DFT results

When a (101̄0)-oriented surface of BaCa₂F₆ [P3̄m1, No. 164] (7.0 Å film) is calculated with HSE06@PBE, the calculated smallest direct gap is 7.953 eV.

We ran HSE06@PBE on a (112̄0)-oriented surface of CsSbF₆ [R3̄, No. 148] (4.1 Å film) and found that its calculated smallest direct gap is 7.747 eV.

When a (010)-oriented surface of Sb₄Te₃Se₃ [Cm, No. 8] (4.1 Å film) is calculated with DFT-LDA, the calculated smallest direct gap is 1.239 eV.

When a thin film exposing the (0001) face of Ba₃GaN₃ (about 8 Å thick (on the ordered crystal's own axes), with Sc for the outermost Ga) is calculated with HSE06 hybrid DFT, the calculated smallest direct gap is 1.438 eV.

When a (110)-oriented surface of antifluorite Na₂Se (4.8 Å film) is calculated with HSE06@PBE, the calculated smallest direct gap is 3.010 eV.

When a two-dimensional structure of W₃S₄Se₂ [Cm, No. 8] (1 layer) is calculated with HSE06@PBE, the calculated smallest direct gap is 2.437 eV.

We ran HSE06 hybrid DFT on Sn₂GeSe₆ [R3̄, No. 148] and found that its calculated smallest direct gap is 1.104 eV.

We ran DFT (PBE) on a thin film exposing the (100) face of Ga₂Al₂P₃Cl₃ (about 10 Å thick (on the ordered crystal's own axes), with As for the outermost P) and found that its calculated smallest direct gap is 1.543 eV.

When MgHgSe₂ [R3m, No. 160] is calculated with HSE06@PBE, the calculated smallest direct gap is 1.056 eV.

When a thin film exposing the (0001) face of Si₃N₄ (about 7 Å thick) is calculated with DFT (PBEsol), the calculated smallest direct gap is 1.840 eV.

We ran r2SCAN meta-GGA on MgCdS₂ [P3m1, No. 156] and found that its calculated smallest direct gap is 2.488 eV.

Measurements on InSe (P-6m2) find an optical gap of 1.9 eV (film, 2 layers, 300 K, photoluminescence). When a two-dimensional structure of ε-InSe [P6̄m2, No. 187] (1 layer) is calculated with PBE+D3(BJ), the calculated smallest direct gap is 1.752 eV.